Simulation summary

| compound | symmetry | case | experiment | functional | remark | result |
|---|---|---|---|---|---|---|
| NbTi3O8 | C2/m | -1% biaxial strain in the (001) plane | - | PBEsol | - | atomic volume 11 Å^3/atom |
| In2Al4NP5 | Cm, No. 8 | uniaxially strained by -0.75% along [100] | - | PET-OMat-S (machine-learned potential) | - | E_strained − E_unstrained 0.439 meV atom⁻¹; σ_uniaxial (tensile > 0) -0.879 GPa |
| NiSi2 | Fm-3m | -2.4% uniaxial strain along [001] | unstrained NiSi2 (Fm-3m): volume = 13.17 Å³/atom (diffraction) | TPSS | - | atomic volume 13 Å^3/atom |
| FePdCo2 | I4/mmm, No. 139 | using the FePdPt2 cell parameters | - | PBEsol | - | calculated band gap 0.0 eV |
| Ni2AuSn | P4/mmm, No. 123 | +3.6% biaxial strain in (001), no Poisson relaxation | - | PET-OMat-S (machine-learned potential) | - | E_strained − E_unstrained 32.33 meV atom⁻¹; average in-plane stress (tensile positive) 8.824 GPa |
| Mg3Hg | Pm-3m, No. 221 | - | - | PBEsol | - | DOS within ~0.2 eV of E_F 0.387 states/eV per atom; G_VRH 19.51 GPa; polycrystalline Young's modulus (Hill) 51.40 GPa; C11 63.46 GPa; C12 38.68 GPa; C44 26.45 GPa |
| Ga4PAs3 | R3m, No. 160 | uniaxially strained by -3% along [0001] | - | PET-OMAD-S (machine-learned potential) | - | E_strained − E_unstrained 7.635 meV atom⁻¹; σ_uniaxial (tensile > 0) -3.719 GPa |
| Fe2Co5Cu3 | P3m1 | - | - | SevenNet-0 (machine-learned potential) | without LO-TO splitting | maximum zone-center phonon frequency (no LO-TO splitting) 324 cm-1 |
| Li2TaNbS6 | R3, No. 146 | - | - | PBE | - | atomic volume 19 Å^3/atom |
| Ge3SiO8 | Cmmm, No. 65 | - | - | r²SCAN+rVV10 | - | atomic volume 9 Å^3/atom |
| HfNbSe4 | P2/m, No. 10 | pressurized to 2 GPa | - | AM05 | - | DOS within ~0.2 eV of E_F 0.423 states/eV per atom |
| Ga3P2As | P-4m2, No. 115 | +2.25% [100] uniaxial strain, lateral dimensions fixed | - | PET-OMAD-S (machine-learned potential) | - | E_strained − E_unstrained 4.442 meV atom⁻¹; σ_uniaxial (tensile > 0) 2.953 GPa |
| NbWMo2 | Pm, No. 6 | (001) plane strained biaxially by +1% | - | PBEsol | - | unit-cell edge length a 5.532 angstrom; b 4.525 angstrom; length of lattice vector c 5.446 angstrom; crystallographic density D_x 12.12 g/cm^3; ⟨d_NN⟩ 2.712 angstrom; smallest first-neighbour distance of molybdenum 2.712 angstrom |
| HgZn3Te4 | P3m1, No. 156 | - | - | r2SCAN | - | hole eff. mass (directional harmonic avg.) 0.224 m_e |
| Ag6GeCrS8 | Pm | +1% biaxial strain in the (010) plane | - | PBEsol | - | E_strained − E_unstrained 1.011 meV atom⁻¹; average in-plane stress (tensile positive) 0.774 GPa |
| SrTaO2Se | P4/mmm, No. 123 | - | - | PBEsol | - | DOS within ~0.2 eV of E_F 0.309 states/eV per atom |
| Sc3InN4 | R-3m | - | - | PBEsol | - | electron band mass 0.41 m_e |
| In4AsP3 | P-43m, No. 215 | - | - | RPBE | - | ν_H 0.267; empirically estimated Vickers hardness 4.416 GPa; polycrystalline P-wave velocity 4.467 km/s; polycrystalline transverse sound velocity 2.520 km/s; θ_D from elastic constants 274.0 K |
| GeSiO4 | Cmmm, No. 65 | (001) plane strained biaxially by +0.8% | - | vdW-DF2 | - | E_strained − E_unstrained 1.193 meV atom⁻¹; average in-plane stress (tensile positive) 2.490 GPa |
| LiC | Immm, No. 71 | uniaxially strained by +3% along [001] | - | PBE+D3(BJ) | - | E_strained − E_unstrained 2.563 meV atom⁻¹; σ_uniaxial (tensile > 0) 2.504 GPa |
| SrInSn | P6_3/mmc, No. 194 | - | - | vdW-DF-C09 | - | enthalpy of formation -0.6 eV per atom |
| Si2CGe | P-4m2, No. 115 | - | - | PBEsol | - | unit-cell edge length a 3.412 angstrom; length of lattice vector c 5.114 angstrom; crystallographic density D_x 3.926 g/cm^3; ⟨d_NN⟩ 2.058 angstrom |
| ScNbMo2Fe2 | Imm2, No. 44 | - | - | PBEsol | - | enthalpy of formation -0.1 eV per atom |
| Ga4TeSe2S | R3m, No. 160 | - | - | LDA | - | C13 13.19 GPa; C33 31.94 GPa; C44 11.25 GPa; ν_H 0.238 |